Ca2Bi (I4/mmm): calculated and measured properties

Lattice constant c: calculated: DFT-PBE 17.03 Å; DFT-PBEsol 16.83 Å | experiment: 16.54 Å (diffraction)
Lattice constant a: calculated: DFT-PBEsol 4.785 Å; DFT-PBE 4.864 Å | experiment: 4.72 Å (X-ray diffraction)
Volume: calculated: DFT-PBEsol 32.11 Å³/atom; PET-OMAD-S (machine-learned potential) 32.01 Å³/atom; r2SCAN+rVV10 32.58 Å³/atom; PBE+D4 32.61 Å³/atom; PET-OMat-S (machine-learned potential) 33.77 Å³/atom; DFT-PBE 33.58 Å³/atom; DFT (LDA) 30.67 Å³/atom; CHGNet 0.3.0 (machine-learned potential) 34.44 Å³/atom; PET-MAD-S 1.6 (machine-learned potential) 32.87 Å³/atom; DFT (r2SCAN) 33.09 Å³/atom; revTPSS 32.98 Å³/atom | experiment: 30.71 Å³/atom (diffraction)